DFT results

PET-OMAD-S (machine-learned potential) run on cubic Al2 Co1 Rh1 in Fm-3m, No. 225 finished: shear modulus (Hill average) = 95.78 GPa, Young's modulus (Hill average) = 245.3 GPa, elastic constant C11 = 275.8 GPa, elastic constant C12 = 141.9 GPa, elastic constant C44 = 121.7 GPa, Poisson's ratio (Hill average) = 0.281
DFT (r2SCAN) run on HfTiBS in P-3m1 finished: phonon-limited resistivity at 300 K = 28 μΩ cm
DFT (r2SCAN) run on tetragonal As1 Nb1 Zr1 in I4/mmm, No. 139, biaxially strained by -1.6% in the (001) plane finished: strain normal to the (001) plane = 1.221 %
PET-MAD-S 1.6 (machine-learned potential) run on orthorhombic Ag3 Al5 in Pmm2, No. 25 finished: lowest optical phonon at the zone centre (negative if imaginary) = 65.34 cm⁻¹
AM05 run on orthorhombic Pt2 Ta1 in Cmcm, No. 63 finished: volume = 16 Å³/atom; vs measured: volume 15.90 Å³/atom (diffraction)
DFT (PBEsol) run on orthorhombic ordered Ga0.4Al0.6As0.6Sb0.4 in Imm2, No. 44 finished: formation energy = -0.2 eV/atom
DFT (r2SCAN) run on hexagonal Pd2 Sn1 Zr1 in P6_3/mmc, No. 194 finished: formation energy = -0.7 eV/atom
hybrid DFT (HSE06) run on orthorhombic Se1 Ti3 in Cmcm, No. 63 finished: lowest optical phonon at the zone centre (negative if imaginary) = 109.7 cm⁻¹